According to DFT (r2SCAN), Mn (manganese) (Fm-3m, no. 225) has a cell volume per atom of 10.5 Å^3/atom. Measurements on Mn (I-43m) find a volume of 12.20 Å³/atom (diffraction).
According to DFT (r2SCAN), the In<sub>4</sub>GaSb<sub>5</sub>(11-20) surface (R3m, no. 160) (4.6 Å film) has an ionization potential (IP) of 5.05 eV.
At the DFT-PBEsol level, a neutral H interstitial in HfZrCN (P3m1) (36-atom cell) shows a maximum host-atom displacement of 0.046 Å.
According to DFT (r2SCAN), Ta3Se3S (Cm) (remark: doubtful: it includes the strain energy of another functional's geometry) has a formation enthalpy of -0.81 eV/atom.
At the PET-OMat-S+D3(BJ) (machine-learned potential) level, a two-dimensional (2D) nanosheet of ZrGeTe<sub>4</sub> (Cmc2<sub>1</sub>, no. 36) (1 layer) shows a cleaving energy of 0.53 J/m².
According to DFT (LDA), MnFeNi (P3m1, no. 156) has a near-Fermi-level density of states (DOS, window half-width ≈ 0.4 eV) of 1.387 states/eV per atom.
At the PBE+D3(BJ) level, a two-dimensional (2D) nanosheet of ZrSnS<sub>2</sub>Se<sub>2</sub> (Pm, no. 6) (1 layer) shows a formation enthalpy of -0.82 eV/atom.
At the DFT (r2SCAN) level, Sr3AsBr3 (Pm-3m) shows a hole conductivity effective mass (directional harmonic mean) of 0.413 m_0, a Hill shear modulus of 20.87 GPa, a VRH Young's modulus of 51.56 GPa, an elastic stiffness c11 of 79.45 GPa, an elastic stiffness c12 of 8.99 GPa and an elastic stiffness c44 of 14.49 GPa.
At the DFT-PBE level, a N<sub>C</sub> center in Pb<sub>2</sub>CGe (R3m, no. 160) (1 in 7) shows an a of 4.134 Å, a c-axis length of 21.27 Å, an average bond length at the dopant site (4 nearest neighbors) of 2.440 Å and a volume change per atom of 0.556 %.
According to PET-OMat-S (machine-learned potential), Pt<sub>3</sub>SiGe (Cmcm, no. 63) has a transverse acoustic velocity v<sub>T</sub> in polycrystalline form of 1.934 km s⁻¹ and a Debye characteristic temperature from elastic data of 257.7 K.
At the MACE-MPA-0 (machine-learned potential) level, the T′-phase lanthanum cuprate(100) surface (10.0 Å film) shows a γ<sub>surf</sub> of 0.91 J/m².
At the DFT-PBEsol level, the (10-10) surface of 4H-Ag (P63/mmc) (4.9 Å film) shows an E<sub>vac</sub> − E<sub>F</sub> of 4.60 eV. Experimentally, Ag (phase not stated) has a work function of 4.26 eV (relatively uncertain, photoemission).
According to DFT-PBE, Fe substituting for Zn in wurtzite ZnSe (P63mc) (under +2% of biaxial strain in the (0001) plane, 12.5% Fe) has an a of 4.131 Å, a c-axis length of 6.564 Å, an average bond length at the dopant site (4 nearest neighbors) of 2.482 Å and a volume change per atom of -0.235 %.
At the MACE-MPA-0 (machine-learned potential) level, magnesiochromite (magnesium chromite) (remark: not the ground state) shows a cell volume per atom of 10.9 Å^3/atom. Measurements on MgCr2O4 (Fd-3m) find a volume of 10.33 Å³/atom (diffraction).
According to DFT-PBEsol, Ti<sub>2</sub>InN<sub>3</sub> (P-3m1, no. 164) has an a of 3.068 Å, a c-axis length of 7.663 Å, a density of 6.716 g/cm^3, a mean nearest-neighbour distance of 2.156 Å and a shortest nearest-neighbor distance of 2.103 Å.
According to DFT-PBE, the trigonal iridium ditelluride(10-10) surface (13.6 Å film) has a mean nearest-neighbour distance of 2.621 Å, a separation of the film's two opposite outermost atomic planes of 12.03 Å and a shortest nearest-neighbor distance of 2.577 Å.